First-principles data

monoclinic La4O7Pd in C2/m (+0.5% uniaxial strain along [001]) was studied in PBEsol, where its average volume per atom equals 15.1 Å3/atom. In experiments on unstrained La4O7Pd (C2/m), the volume is 15.51 Å³/atom (diffraction).